1. Ta₄AlC₃ MAX phase: DFT-PBE volume 12.9 Å³ per atom [experiment: volume 12.64 Å³/atom (293 K, diffraction)]
2. hauerite (manganese disulfide): r2SCAN+rVV10 spin moment of Mn 4.25 μB [experiment: ordered moment 5 μB (for Mn, 4.2 K)]
3. berthierite (FeSb₂S₄): AM05 lattice constant a 11.040 Å, lattice constant b 3.584 Å, lattice constant c 13.458 Å [experiment: a = 11.423, b = 3.765, c = 14.174 Å (diffraction, on the paper's own axes)]
4. α-titanium silicon carbide: r2SCAN+D4 longitudinal speed of sound 9.36 km/s, transverse speed of sound 5.77 km/s, Debye temperature 829 K [experiment: longitudinal speed of sound 9.14 km/s (polycrystal), transverse speed of sound 5570 m/s, or 5.57 km/s (312 MAX phase), Debye temperature 813 K (polycrystal, from elastic constants, resonant ultrasound spectroscopy)]